Simulation summary

Q: What does HSEsol give for Al substituting for Ga (site 2 of 6) in Ga4AsSb3 in Cm (6.25% Al)?
A: The theoretical largest eigenvalue gap in the neighborhood of the Fermi level is 0.827 eV and the theoretical E_gap (HOMO-LUMO) is 0.827 eV.
In experiments on undoped GaAs0.25Sb0.75 (alloy, F-43m), the band gap is 0.68 eV (polycrystal, 300 K, optical).

Task: estimate the LDA result for NaBC in P63/mmc.
Answer: theoretical largest eigenvalue gap in the neighborhood of the Fermi level 0.733 eV and theoretical E_gap (HOMO-LUMO) 0.733 eV

Q: What does HSE03 give for substitutional Ir on the Co site in Co2RhRb2S4 in Fmmm (1/8 substitution)?
A: The theoretical largest eigenvalue gap in the neighborhood of the Fermi level is 1.115 eV, the theoretical E_gap (HOMO-LUMO) is 1.115 eV, the net μ_spin per cell is 12 Bohr magnetons and the largest atomic spin magnetic moment is 1.347 Bohr magnetons.

Q: What does DD-PBE0 give for substitutional Bi on the Ga site in Ga2Se2Te in I41md (1/16 substitution)?
A: The theoretical largest eigenvalue gap in the neighborhood of the Fermi level is 2.273 eV and the theoretical E_gap (HOMO-LUMO) is 2.273 eV.

Q: What does HSE06 give for O substituting for N (site 1 of 2) in BaCuN in P-1 (1 in 12)?
A: The theoretical largest eigenvalue gap in the neighborhood of the Fermi level is 0.570 eV and the theoretical E_gap (HOMO-LUMO) is 0.000 eV.

Q: What does DSH give for substitutional Se on the Te site (next to 2 Cd and 2 Mg) in Cd2MgSTe2 in Cm (1/12 substitution)?
A: The theoretical largest eigenvalue gap in the neighborhood of the Fermi level is 2.329 eV and the theoretical E_gap (HOMO-LUMO) is 2.329 eV.

Q: What does HSE06+D3(BJ) give for In4Ga4Se5Te3 in Pm?
A: The theoretical largest eigenvalue gap in the neighborhood of the Fermi level is 1.089 eV and the theoretical E_gap (HOMO-LUMO) is 1.089 eV.

Q: What does HSE06 give for Mg5SSe4 in Immm?
A: The theoretical largest eigenvalue gap in the neighborhood of the Fermi level is 2.691 eV and the theoretical E_gap (HOMO-LUMO) is 2.691 eV.

Q: What does HSEsol give for a 2D sheet of Sc2O2ClBr?
A: The theoretical largest eigenvalue gap in the neighborhood of the Fermi level is 4.750 eV and the theoretical E_gap (HOMO-LUMO) is 4.750 eV.

Task: estimate the DD-r2SCANH result for Al7GaN8 in Amm2.
Answer: theoretical largest eigenvalue gap in the neighborhood of the Fermi level 5.211 eV and theoretical E_gap (HOMO-LUMO) 5.211 eV

Task: estimate the r2SCANh result for neutral antisite Ga on the Al sublattice (site 2 of 2) in Al2Ga3InSb6 in C2 (calculated in a cell of 36 atoms).
Answer: theoretical largest eigenvalue gap in the neighborhood of the Fermi level 1.043 eV and theoretical E_gap (HOMO-LUMO) 1.043 eV

Task: estimate the r2SCAN+rVV10 result for neutral antisite Zn on the Si sublattice in SnZn2Si2O8 in C2/m (calculated in a cell of 26 atoms) (remark: doubtful: the moment doesn't fit the electron count, so bands are partly filled on this k-mesh).
Answer: theoretical largest eigenvalue gap in the neighborhood of the Fermi level 2.522 eV and theoretical E_gap (HOMO-LUMO) 0.000 eV

Task: estimate the HSE06 result for Mo substituting for Ni in 2H-BaNiO3 in P63/mmc (1 in 6).
Answer: theoretical largest eigenvalue gap in the neighborhood of the Fermi level 2.740 eV, theoretical E_gap (HOMO-LUMO) 2.740 eV, net μ_spin per cell 2 Bohr magnetons and largest atomic spin magnetic moment 0.840 Bohr magnetons

Task: estimate the LDA result for SnGeSi4N8 in I-4.
Answer: theoretical largest eigenvalue gap in the neighborhood of the Fermi level 2.763 eV and theoretical E_gap (HOMO-LUMO) 2.763 eV

Task: estimate the PBEsol result for Sb substituting for Hf (site 1 of 2) in Pb3Hf2TiO9 in P3m1 (1 in 4) (remark: doubtful: the cell isn't fully relaxed).
Answer: theoretical largest eigenvalue gap in the neighborhood of the Fermi level 2.064 eV and theoretical E_gap (HOMO-LUMO) 0.000 eV

Q: What does r2SCAN+D3(BJ) give for Cs substituting for Ba in Ba3GeO5 in P-43m (1 in 12)?
A: The theoretical largest eigenvalue gap in the neighborhood of the Fermi level is 2.708 eV and the theoretical E_gap (HOMO-LUMO) is 0.069 eV.

Task: estimate the HSE06 result for substitutional Cr on the Sn site in SnSr2O4 in P42/ncm (1/4 substitution) (remark: doubtful).
Answer: theoretical largest eigenvalue gap in the neighborhood of the Fermi level 2.472 eV
In experiments on undoped SnSr2O4 (Cmce), the optical gap is 4.6 eV (roughly, at an unstated temperature, by optical absorption).

Q: What does B1WC give for BaSr2O in Fd-3m (remark: doubtful)?
A: The theoretical largest eigenvalue gap in the neighborhood of the Fermi level is 0.264 eV and the theoretical E_gap (HOMO-LUMO) is 0.264 eV.

Q: What does r2SCAN+rVV10 give for Sb substituting for Te in GaAlTeS in P3m1 (1 in 9) (remark: doubtful: the moment doesn't fit the electron count, so bands are partly filled on this k-mesh)?
A: The theoretical largest eigenvalue gap in the neighborhood of the Fermi level is 0.740 eV and the theoretical E_gap (HOMO-LUMO) is 0.000 eV.

Task: estimate the HSE06 result for a neutral missing Sb atom (next to 1 Al and 3 Ga) in AlGa3P2Sb2 in Pm (calculated in a cell of 32 atoms).
Answer: theoretical largest eigenvalue gap in the neighborhood of the Fermi level 0.405 eV, theoretical E_gap (HOMO-LUMO) 0.405 eV, net μ_spin per cell 1 Bohr magnetons and largest atomic spin magnetic moment 0.180 Bohr magnetons

Q: What does DSH give for neutral antisite Zn on the Mg sublattice (site 3 of 3) in ZnMg5O6 in P4/mmm (calculated in a cell of 48 atoms)?
A: The theoretical largest eigenvalue gap in the neighborhood of the Fermi level is 6.613 eV and the theoretical E_gap (HOMO-LUMO) is 6.613 eV.

Q: What does HSE06 give for ZrPtS3Te in P3m1?
A: The theoretical largest eigenvalue gap in the neighborhood of the Fermi level is 0.573 eV and the theoretical E_gap (HOMO-LUMO) is 0.573 eV.

Task: estimate the HSE06 result for neutral O in an interstitial position in In4As3Sb in P1 (calculated in a cell of 32 atoms).
Answer: theoretical largest eigenvalue gap in the neighborhood of the Fermi level 0.354 eV and theoretical E_gap (HOMO-LUMO) 0.354 eV

Task: estimate the HLE17 result for substitutional P on the Sb site in Al6As5Sb in R3 (1/4 substitution).
Answer: theoretical largest eigenvalue gap in the neighborhood of the Fermi level 2.049 eV and theoretical E_gap (HOMO-LUMO) 2.049 eV

Task: estimate the vdW-DF-cx result for substitutional As on the Nb site in NbLaO4 in I41/a (doped with 12.5% arsenic).
Answer: theoretical largest eigenvalue gap in the neighborhood of the Fermi level 4.162 eV and theoretical E_gap (HOMO-LUMO) 4.162 eV
When undoped NbLaO4 (monoclinic fergusonite, C2/c) is measured, the band gap is 4.35 eV (powder, UV-vis diffuse reflectance).

Task: estimate the HSE06 result for CrCaF5 in C2/m.
Answer: theoretical largest eigenvalue gap in the neighborhood of the Fermi level 5.281 eV, theoretical E_gap (HOMO-LUMO) 5.281 eV and largest atomic spin magnetic moment 2.852 Bohr magnetons

Task: estimate the HSE06 result for Hf substituting for Mg in MgC2 in P42/mnm (1 in 16).
Answer: theoretical largest eigenvalue gap in the neighborhood of the Fermi level 2.682 eV and theoretical E_gap (HOMO-LUMO) 0.798 eV

Task: estimate the r²SCAN result for a neutral La vacancy in LaZnF5 in C2/c (28-atom cell).
Answer: theoretical largest eigenvalue gap in the neighborhood of the Fermi level 5.727 eV and theoretical E_gap (HOMO-LUMO) 0.000 eV

Task: estimate the PBEsol+D3(BJ) result for Cd3Mg3S4Te2 in Cm.
Answer: theoretical largest eigenvalue gap in the neighborhood of the Fermi level 0.699 eV and theoretical E_gap (HOMO-LUMO) 0.699 eV

Task: estimate the HISS result for In6Ga2As5Sb3 in Cm.
Answer: theoretical largest eigenvalue gap in the neighborhood of the Fermi level 0.632 eV and theoretical E_gap (HOMO-LUMO) 0.632 eV

Q: What does DD-RSH-CAM give for Zn3Cd3S2Se4 in P3m1?
A: The theoretical largest eigenvalue gap in the neighborhood of the Fermi level is 2.246 eV and the theoretical E_gap (HOMO-LUMO) is 2.246 eV.

Q: What does HSE06 give for neutral interstitial Al in AlFeF6 in P-31c (calculated in a cell of 48 atoms)?
A: The theoretical largest eigenvalue gap in the neighborhood of the Fermi level is 2.617 eV, the theoretical E_gap (HOMO-LUMO) is 0.037 eV, the net μ_spin per cell is 27 Bohr magnetons and the largest atomic spin magnetic moment is 4.304 Bohr magnetons.